Computed values

Within PBE, AlN (space group P63/mmc) is found to have a computed smallest direct gap of 4.844 eV. In experiments on AlN (F-43m), the smallest direct gap is 5.93 eV (film, spectroscopic ellipsometry). Within PBE+D3(BJ), BiSbSTe2 (space group Cm) (-0.8% biaxial strain in the (100) plane) is found to have a computed smallest direct gap of 0.298 eV. Within HSE06+D3(BJ)-ATM, wurtzite GaN (space group P63mc) is found to have a computed smallest direct gap of 2.938 eV. Experiment gives it a band gap of 3.39 eV (2H, 300 K). Ba8Sb4OH2 (space group I4/mmm) (+2.4% biaxial strain in the (001) plane, other dimensions held) was studied in PBEsol, where its computed smallest direct gap equals 0.588 eV. Within PBE+D3(BJ), ReMo2TaS8 (space group Pmm2) (+2% biaxial strain in the (010) plane, other dimensions held) is found to have a computed smallest direct gap of 1.214 eV. Sn4NF4Cl (space group Cm) was studied in rVV10, where its computed smallest direct gap equals 1.733 eV. Ge3Si5 (space group C2/c) was studied in PBE, where its computed smallest direct gap equals 0.731 eV. Within PBE0, theta-Al2O3 (+0.5% uniaxial strain along [010]) is found to have a computed smallest direct gap of 7.267 eV. In the lab, unstrained Al2O3 (sapphire, R-3c) shows a band gap of 9.25 eV. WMoSe2Te2 (space group P-6m2) (+2% uniaxial strain along [11-20], other dimensions held) was studied in HSE06@PBE, where its computed smallest direct gap equals 1.192 eV. Within LDA, BiNbLi2O6 (space group R3) is found to have a computed smallest direct gap of 1.516 eV. Within HSE06@PBE, LiBO2 (space group P21/c) (-0.5% biaxial strain in the (001) plane) is found to have a computed smallest direct gap of 7.472 eV. In the lab, unstrained LiBO2 (P21/c) shows an optical gap of 7.56 eV (vacuum-UV transmission cutoff). Hf4Bi2NaKO12 (space group Pmm2) (+1% biaxial strain in the (100) plane) was studied in HSE06@PBE, where its computed smallest direct gap equals 5.084 eV. Within PBEsol0, PbCs2Cl3I3 (space group R3m) is found to have a computed smallest direct gap of 1.071 eV. InGaAlSb3 (space group Imm2) was studied in LDA (remark: doubtful: the gap is so narrow that the bands may be crossed or inverted), where its computed smallest direct gap equals 0.070 eV. A two-dimensional structure of MgSnO2 (-1.5% uniaxial strain along a shortest lattice vector) was studied in r2SCAN, where its computed smallest direct gap equals 3.355 eV. Within PBE, HfZrO4 (space group P21) (+0.8% biaxial strain in the (100) plane) is found to have a computed smallest direct gap of 3.784 eV. Ge2Si (space group I-4m2) (-1% biaxial strain in the (001) plane) was studied in HSE06@PBE, where its computed smallest direct gap equals 1.116 eV. Y2O2Se (space group I4/mmm) (on the lattice of Sc2O2Se) was studied in WC, where its computed smallest direct gap equals 2.484 eV. Within PBE0@PBE, calcite-type ZnCO3 (-0.8% biaxial strain in the (0001) plane) is found to have a computed smallest direct gap of 7.752 eV. Within PBE0, ordered HgS0.5Te0.5 (space group P3m1) (remark: doubtful: the run may have ended in a false, metastable or unconverged electronic or spin state) is found to have a computed smallest direct gap of 0.501 eV. Al2Ga3As2Sb3 (space group Imm2) was studied in HSE06@PBE, where its computed smallest direct gap equals 0.999 eV. Ruddlesden-Popper PbBa2O4 (space group I4/mmm) was studied in LDA, where its computed smallest direct gap equals 1.490 eV. Within MS2, 4H-CdI2 is found to have a computed smallest direct gap of 2.644 eV. Experiment gives it a smallest direct gap of 3.8 eV (at an unstated temperature, by optical reflectivity, on a single crystal). Within RPBE, VIrSr2O6 (space group I4/m) (+2% biaxial strain in the (110) plane) is found to have a computed smallest direct gap of 0.254 eV. TaBiC2 (space group R3m) was studied in HSE06, where its computed smallest direct gap equals 1.689 eV. A two-dimensional structure of HfSe2 was studied in HSEsol, where its computed smallest direct gap equals 2.227 eV. Lu4O3Se3 (space group Cm) was studied in r2SCAN+D3(BJ), where its computed smallest direct gap equals 2.184 eV. PbBr2 (space group Cmce) (-1% biaxial strain in the (001) plane) was studied in GW (G₀W₀@PBE), where its computed smallest direct gap equals 3.744 eV. As measured, unstrained PbBr2 (Pnma) has a band gap of 4.1 eV (8 K, two-photon excitation spectroscopy). Within HSE06@PBE, Zn2MgCdTe4 (space group Pmm2) (+3% uniaxial strain along [010]) is found to have a computed smallest direct gap of 1.752 eV. Within HSE06@PBE, Al4N3F3 (space group C2) (+2% biaxial strain in the (001) plane, other dimensions held) is found to have a computed smallest direct gap of 4.253 eV. Within r2SCAN, TaLiN2 (space group R-3m) is found to have a computed smallest direct gap of 2.211 eV. Within PBE, GeZrO4 (space group P-4m2) (on the lattice of HfZrO4) is found to have a computed smallest direct gap of 0.345 eV.